Computed values

## tetragonal lanthanum nickel borocarbide [No. 139]
PBEsol results
elastic tensor component C33: 255.9 GPa
elastic tensor component C44: 55.82 GPa
VRH Poisson's ratio: 0.328
polycrystalline longitudinal sound velocity: 6.250 km/s
polycrystalline shear wave velocity: 3.165 km/s
ΘD (elastic): 469.6 K
measured: Debye temperature 495 K (calorimetric, specific heat)

## tetragonal CaNi₂Si₂ [No. 139]
PBEsol results
volume per atom: 14.9 Å³/atom

## tetragonal InAl₂As₂Sb [No. 119], fixed InAl₂P₂Sb cell
PBE results
conduction-band effective mass: 0.10 m_e

## tetragonal BAl₂P₂As [No. 119]
PET-OMAD-S (machine-learned potential) results
volume per atom: 17.9 Å³/atom